At the r2SCAN+rVV10 level, a substitutional Bi impurity at the Se site (Bi_{Se}) in MgCdSe2 [P-4m2, tetragonal] (substitution level 1/16) (remark: doubtful: it includes the strain energy of another functional's geometry) shows an energy of substitution of 3.4 eV. According to PBEsol, a substitutional Ru impurity at the Rh site (Ru_{Rh}) (site 2 of 2) in HfNbRh6 [P-6m2, hexagonal] (substitution level 1/18) has a DOS within ~0.4 eV of EF of 0.848 states/eV per atom. According to HSE06, a substitutional Cd impurity at the Al site (Cd_{Al}) (site 2 of 2) in Ga2Al3N5 [Imm2, orthorhombic] (substitution level 1/15) has a calculated width of the largest electronic gap close to EF of 3.181 eV, a calculated highest occupied to lowest unoccupied eigenvalue gap of 0.379 eV, a total spin magnetic moment of the cell of 1 μ_B and a maximum atom-resolved spin moment of 0.182 μ_B. Measurements on Ga2Al3N5 (alloy, P63mc) find a band gap of 5.0 eV (film, 10 K, band-edge photoluminescence peak). According to HSE06, the (101) surface plane of WNi3Zn2 [P4/mmm, tetragonal] (10.3 Å slab) has a work function of 4.3 eV. At the HSE06 level, a neutral Ni-on-La antisite in La2PdNi3Ga4 [P-4m2] (30-atom cell, from the pure elements) (remark: doubtful: it includes the strain energy of another functional's geometry) shows a formation enthalpy of 3.5 eV. According to PBEsol, V5Cr [Cmmm, orthorhombic] has an average volume per atom of 13 Å3/atom. At the r2SCAN level, YLuZn2P2O2 [P2/m, monoclinic] shows a volumetric mass density of 6.293 g/cm³, an average nearest-neighbor distance of 2.290 Å, a length of lattice vector a of 6.669 Å, a b lattice parameter of 3.852 Å, a lattice parameter c of 10.28 Å and a conventional-cell β of 102.5 °. According to r2SCAN+rVV10, CrGe2F6 [P-1, triclinic] has a maximum atom-resolved spin moment of 3.326 μ_B. At the AM05 level, Li2MgIn [Fm-3m, cubic] shows a DOS within ~0.4 eV of EF of 0.296 states/eV per atom. At the r2SCAN level, a neutral Al-on-Au antisite in AuAlS2 [P2/c] (32-atom cell) shows a mean outward relaxation of the nearest neighbours around the defect of 0.210 Å and a maximum displacement of a host atom from its unrelaxed position of 0.464 Å. At the HISS level, Au3Ag2BiIn2 [Fmmm, orthorhombic] (remark: doubtful: the cell and its end members may not have kept one structure) shows an E_mix (ref. Au3Ag3In2 and Au3Bi3In2, both Pmmm) of 31.44 meV atom⁻¹. At the HSE06 level, a substitutional Gd impurity at the Y site (Gd_{Y}) (14-fold site) in Y3CTe [Cmcm, orthorhombic] (substitution level 1/18) shows a maximum atom-resolved spin moment of 7.023 μ_B. According to HSE06, a substitutional In impurity at the Ca site (In_{Ca}) in CaBiO2I [I4mm, tetragonal] (substitution level 1/5) (remark: doubtful: it includes the strain energy of another functional's geometry) has an energy of substitution of 4.5 eV. At the B3PW91 level, a substitutional Zn impurity at the In site (Zn_{In}) in 3R-AgInO2 (substitution level 1/7) (remark: doubtful: the cells may be in different spin or electronic states, so their differences needn't come from the stated change) shows a calculated width of the largest electronic gap close to EF of 1.577 eV, a total spin magnetic moment of the cell of 0.250 μ_B and a maximum atom-resolved spin moment of 0.027 μ_B. Experiment gives undoped AgInO2 (3-layer polytype, R-3m) a band gap of 2.1 eV (powder, diffuse reflectance). According to HISS, the (11-20) surface of PtAg2Cu4 [R3m] (5.4 Å film) (remark: doubtful: it includes the strain energy of another functional's geometry) has a surface energy γ of 1.3 J m-2. According to r2SCAN, the (110) surface plane of Fe3Pt2Ni [P4/mmm, tetragonal] (3.7 Å slab) (remark: doubtful) has a spin polarization near EF of -57.72 %. At the LDA level, Cs2AlHF4 [P4/mmm, tetragonal] shows an elastic stiffness constant C44 of 26.51 GPa, a Poisson's ratio (Voigt–Reuss–Hill average) of 0.258, a vL (polycrystal) of 3.943 km/s, a vt (polycrystal) of 2.252 km/s and a Debye temperature (elastic) of 282.4 K. At the mBJ level, NaLiTi2Ir2Sn2 [P-4m2, tetragonal] shows a median optical excitation energy of 3.027 eV. According to rMS-RPBEl, a neutral Co-on-Sc antisite (Co_{Sc}) in ScCoP [P31m, trigonal] (vs. pure elements, 27 atoms/cell) (remark: doubtful: it includes the strain energy of another functional's geometry) has a formation enthalpy of 2.8 eV. At the r2SCAN level, a neutral Sc-on-Y antisite in YSc2Rh3 [P4/mmm] (24-atom cell) shows a mean outward relaxation of the nearest neighbours around the defect of -0.036 Å and a maximum displacement of a host atom from its unrelaxed position of 0.056 Å. According to r2SCAN, Pd2CuAl [I4/mmm, tetragonal] has a DOS within ~0.4 eV of EF of 0.240 states/eV per atom. According to BEEF-vdW, CdHg2SeTe2 [C2, monoclinic] has a calculated electronic band gap of 1.2 eV. At the PBEsol level, a neutral Si-on-C antisite (Si_{C}) (site 1 of 2) in Si6C [R3m, rhombohedral] (supercell size: 42 atoms, chemical potential limit: Si-rich) shows a formation enthalpy of -0.2 eV. According to rVV10, NbSn2S6 [C2/m, monoclinic] has a formation energy per atom of -0.7 eV/atom.